Calculated properties

When V₂Cu₅O₆ in P1 is calculated with r2SCAN, the maximum local spin moment is 1.700 Bohr magnetons.
When sylvanite AuAgTe₄ (-4.5% (100) biaxial strain) is calculated with PBEsol, the distance from silver to the furthest atom in its first coordination sphere is 2.842 Å and the strain perpendicular to the (100) plane is 1.769 %.
When NaKO in F-43m is calculated with HSE06@PBE, the calculated minimum direct band gap is 3.349 eV.
We ran r2SCAN on a two-dimensional structure of silicon diselenide and found that its conduction band minimum below the vacuum level is 5.16 eV.
When NaCu₇O₄ in C2/m is calculated with PBE+D3(BJ) (remark: doubtful: it includes the strain energy of another functional's geometry), the heat of formation is -0.46 eV atom⁻¹.
When Cu₂Al₂SSe₃ in C2 is calculated with PBE, the heat of formation is -0.67 eV atom⁻¹.
We ran LDA on MgSnF₄ in Pmn2₁ (remark: doubtful: it includes the strain energy of another functional's geometry) and found that its heat of formation is -2.93 eV atom⁻¹.
We ran HSE06@PBE on a two-dimensional structure of Bi₂Te₂Se (biaxial strain ε∥ = +2%) and found that its calculated E_gap is 1.33 eV.
When FePd₃Ni₃Al in P-4m2 is calculated with PBEsol, the volume per atom is 12.5 Å³ per atom.
We ran LDA on SnZrO₃ in Pm-3m (in the unit cell of PbZrO₃) and found that its mean NN distance is 2.224 Å and its Sn-site bond length averaged over the 12 nearest neighbours is 2.905 Å.
We ran PET-OMAD-S (machine-learned potential) on half-Heusler MgCuSn and found that its longitudinal wave speed cL in a polycrystal is 4.438 km/s, its vt (polycrystal) is 2.489 km/s and its Debye temperature from elastic wave velocities is 307.0 K.
When strontium hafnate in Cmcm (+1% [100] uniaxial strain) is calculated with PBE (remark: doubtful), the harmonic average of the effective mass of holes over crystal directions is 1.792 mₑ.
When La₂AgZn in P4/mmm is calculated with PET-OMat-S (machine-learned potential), the shear modulus (VRH average) is 21.23 GPa, the Hill-averaged Young's modulus is 55.09 GPa, the elastic constant C11 is 71.89 GPa, the elastic constant C12 is 38.55 GPa, the elastic constant C13 is 34.63 GPa and the elastic constant C33 is 54.04 GPa.
We ran SCAN on spinel tin nitride and found that its calculated E_gap is 0.82 eV. Experimentally, Sn3N4 (Fd-3m) has a band gap of 1.55 eV (γ, spinel).
We ran PBEsol on cubic calcium fluoride (-2% (001) biaxial strain) and found that its ρ is 3.338 g/cm3, its mean NN distance is 2.328 Å, its minimum distance from F to its nearest neighbors is 2.328 Å, its distance from fluorine to the furthest atom in its first coordination sphere is 2.328 Å and its strain perpendicular to the (001) plane is 1.226 %. In the lab, unstrained CaF2 (fcc, Fm-3m) shows a density of 3.181 g/cm³.
We ran r2SCAN on In4PAs3 in Pmm2 and found that its heat of formation is -0.39 eV atom⁻¹.
We ran PBEsol on Sc₅AlN₆ in P2/m (-3% [001] uniaxial strain) and found that its E(ε) − E(0) is 12.63 meV atom⁻¹ and its longitudinal stress in uniaxial tension (+) or compression (−) is -12.32 GPa.
We ran PBEsol+D3(BJ) on Ca₂SnPI₃ in P4/mmm (remark: doubtful: the k-mesh, or the interpolation on it, may be too coarse) and found that its density of states N(E) averaged over approximately EF ± 0.2 eV is 0.061 states/eV per atom.
When TaWMo₂C₄ in P3m1 (in the unit cell of TaWMo₂N₄) is calculated with PBEsol, the calculated E_gap is 0.00 eV.
When Ga4Al3P7 in R3m (R3m order with 14% unlike pairs) is calculated with GFN1-xTB (tight binding), the ΔE relative to the R3m ordered structure (29% unlike pairs) is 10.46 meV atom⁻¹.
When scandium aluminate in I4/mcm is calculated with MS2 (remark: doubtful: it includes the strain energy of another functional's geometry), the heat of formation is -3.32 eV atom⁻¹.
We ran r²SCAN+D3(BJ) on TaPt₂Te₆ in C2/m and found that its minimum distance from Ta to its nearest neighbors is 2.768 Å and its distance from tantalum to the furthest atom in its first coordination sphere is 2.809 Å.
We ran GFN1-xTB (tight binding) on Al2PAs in R3m and found that its elastic constant C44 is 29.38 GPa, its νH is 0.290, its calculated Vickers hardness (empirical relation) is 5.069 GPa, its longitudinal wave speed cL in a polycrystal is 6.056 km/s, its vt (polycrystal) is 3.294 km/s and its Debye temperature from elastic wave velocities is 393.8 K.
When In₅AlN₅P in P3m1 is calculated with PBEsol, the volume per atom is 16.0 Å³ per atom.
We ran HSEsol on nickel(II) chloride in P-3m1 and found that its maximum local spin moment is 1.617 Bohr magnetons. Measurements on NiCl2 (CdCl2 type, R-3m) find an ordered moment of 2.11 μB (for Ni).
When titanium dioxide in Fd-3m (P = 4.5 GPa) is calculated with PBEsol, the calculated E_gap is 3.42 eV. In the lab, TiO2 (anatase, I41/amd) at ambient pressure shows a band gap of 3.2 eV.
When SnSi2 in P3m1 is calculated with SCAN, the density of states N(E) averaged over approximately EF ± 0.4 eV is 0.115 states/eV per atom.
When Ga₂TeSe in P-6m2 (P-6m2 ordered phase, 5% dissimilar pairs) is calculated with SCAN, the harmonic average of the effective mass of holes over crystal directions is 0.181 mₑ.
We ran PBEsol on VTi₃Si₂Ge₂ in Pm and found that its heat of formation is -0.65 eV atom⁻¹.
When InB₃N₄ in Pmm2 is calculated with r²SCAN+rVV10 (remark: doubtful: the gap is so narrow that the bands may be crossed or inverted), the calculated minimum direct band gap is 0.061 eV.
We ran MACE-MPA-0 (machine-learned potential) on Mg₂CdZn₂Se₅ in Imm2 and found that its min. optical phonon freq. at Γ (imag. as negative) is 38.70 cm^-1.
We ran WC on BaHgTe₂ in R-3m and found that its volume per atom is 34.5 Å³ per atom.